First-principles data

[r²SCAN] intermetallic Ta5Mn4Fe [#123]: volume = 14.1 Å³/atom
[r²SCAN] PbSiGe6 [#82], -2.25% isotropic strain within the (110) plane: volume = 23.5 Å³/atom
[DFT-LDA] intermetallic Ni5Cu [#187]: volume = 10.2 Å³/atom
[rev-vdW-DF2] Hf2MoSe3Te3 [#156]: volume = 25.4 Å³/atom
[PET-OMat-S (machine-learned potential)] CsCoC4O4 [#82]: volume = 19.7 Å³/atom
[SevenNet-l3i5 (machine-learned potential)] HfZr2SiC4 [#156], P = 2.5 GPa: volume = 14.9 Å³/atom
[r²SCAN] CuNbO3 [P21/c], +1% biaxial strain in the (001) plane: volume = 11.1 Å³/atom; vs observed: unstrained CuNbO3 (C2/m): volume = 13.54 Å³/atom (diffraction)
[DFT-LDA] Sc2InAuSe4 (scandium indium gold selenide) [#10]: volume = 21.8 Å³/atom
[PET-OMAD-S (machine-learned potential)] Cu2HgSiSeS2Te [#8]: volume = 21.6 Å³/atom
[HSE] Ba2N6IBr [Pm]: volume = 22.2 Å³/atom
[SevenNet-0 (machine-learned potential)] PbBiPO6 [#149]: volume = 14.1 Å³/atom
[GGA-PBEsol] intermetallic FeIr2Al3 [#123]: volume = 12.7 Å³/atom